First-principles data

zinc metastannate (ZnSnO3) (#167)
functional: DD-r²SCANH
calculated band-gap energy: 3.92 eV
measured: ZnSnO3 (R-3): band gap 3.7 eV (powder, optical absorption)